DFT results

r2SCAN meta-GGA gives H2O6TeZr (R-3) (remark: doubtful) a hole effective mass (harmonic mean over directions) of 1.113 mₑ.

AM05 gives AlO6ScY2 (P-6m2) (under an applied pressure of 9 GPa) a hole effective mass (harmonic mean over directions) of 1.360 mₑ.

PW91 gives matlockite-type lanthanum oxide iodide (remark: doubtful) a hole effective mass (harmonic mean over directions) of 0.774 mₑ.

vdW-DF2 predicts that Ge2HfO8Si (C2/m) has a hole effective mass (harmonic mean over directions) of 1.656 mₑ.

GGA-PBEsol predicts that Sc2In2AlN5 (C2/m) (-0.75% uniaxial strain along [010]) (remark: doubtful) has a hole effective mass (harmonic mean over directions) of 0.604 mₑ.

GGA-PBEsol predicts that hexagonal Na3Sb (P63/mmc) (-0.75% biaxial strain in the (0001) plane) has a hole effective mass (harmonic mean over directions) of 0.193 mₑ, a strain energy of 1.070 meV per atom and a mean in-plane normal stress in the tension-positive convention of -0.461 GPa.

DFT-LDA gives W4S5Te3 (Pm) (remark: doubtful: the gap is so narrow that the bands may be inverted) a hole effective mass (harmonic mean over directions) of 1.356 mₑ.

MS2 predicts that InSbO4 (P3121) (remark: doubtful) has a hole effective mass (harmonic mean over directions) of 7.426 mₑ.

GFN1-xTB (tight binding) gives Mo3S8W (Pmm2) (remark: doubtful: it relaxed to a cell whose proportions differ from the given one's by over 8%) a hole effective mass (harmonic mean over directions) of 0.943 mₑ.

MS2 gives Br4TlY (Cmmm) a hole effective mass (harmonic mean over directions) of 0.634 mₑ.

DFT-LDA gives B3NPAs (P3m1) a hole effective mass (harmonic mean over directions) of 0.286 mₑ.

GGA-PBE gives In2N5Sc2Y (Imm2) (uniaxially strained by +1% along [100]) (remark: doubtful) a hole effective mass (harmonic mean over directions) of 0.572 mₑ.

r2SCAN meta-GGA predicts that AlBN2 (P3m1) has a hole effective mass (harmonic mean over directions) of 0.886 mₑ.

r2SCAN meta-GGA gives AsHLiO10P3 (C2) a hole effective mass (harmonic mean over directions) of 1.193 mₑ.

GGA-PBE gives BGaPSb (R3m) a hole effective mass (harmonic mean over directions) of 0.190 mₑ, a G_VRH of 61.73 GPa, a VRH Young's modulus of 148.2 GPa, a single-crystal elastic constant C11 of 175.9 GPa and a single-crystal elastic constant C12 of 39.72 GPa.

r2SCAN meta-GGA gives Ge2O6ScTa (Fm-3m) (under an applied pressure of 1.5 GPa) (remark: doubtful) a hole effective mass (harmonic mean over directions) of 1.573 mₑ.

rSCAN gives AlGa3O6 (Cm) (shear strain of +4.5% between the [100] and [010] directions) a hole effective mass (harmonic mean over directions) of 3.382 mₑ.

GGA-PBEsol predicts that H8InN4Rb (P4/n) ((001) biaxial strain, ε = -1.5%) (remark: doubtful) has a hole effective mass (harmonic mean over directions) of 3.064 mₑ.

In the lab, InP (P63mc) shows a hole mass of 0.81 m_e (nanostructure, along c, magneto-photoluminescence up to 29 T). r2SCAN meta-GGA predicts that wurtzite InP (P63mc) (+4.5% uniaxial strain along [0001], other dimensions held) has a hole effective mass (harmonic mean over directions) of 0.155 mₑ, a strain energy of 20.85 meV per atom and a uniaxial tensile stress (negative in compression) of 5.543 GPa.

GGA-PBE predicts that BiCl6LiRb2 (P4/mmm) has a hole effective mass (harmonic mean over directions) of 2.107 mₑ, a G_VRH of 9.59 GPa, a VRH Young's modulus of 24.69 GPa, a single-crystal elastic constant C11 of 60.43 GPa and a single-crystal elastic constant C12 of 8.47 GPa.

As measured, ZnTe (phase not stated) has a hole mass of 0.6 m_e (300 K, zincblende and wurtzite not distinguished). PBE+D3(BJ) predicts that ZnTe (zinc telluride) (P6_3mc) has a hole effective mass (harmonic mean over directions) of 0.218 mₑ.

GLLB-SC predicts that LiTaO3 (lithium metatantalate) (Pnma) (remark: doubtful) has a hole effective mass (harmonic mean over directions) of 3.571 mₑ.

GGA-PBE gives ZnSiN2 (zinc silicon nitride) (R3m) a hole effective mass (harmonic mean over directions) of 0.532 mₑ, a G_VRH of 90.25 GPa, a VRH Young's modulus of 229.6 GPa, a single-crystal elastic constant C11 of 313.4 GPa and a single-crystal elastic constant C12 of 109.9 GPa.

GGA-PBEsol gives SnSiO4 (Cmmm) (+3% shear strain between [010] and [100]) a hole effective mass (harmonic mean over directions) of 1.405 mₑ, a strain energy of 1.727 meV per atom and a shear stress component of 1.862 GPa.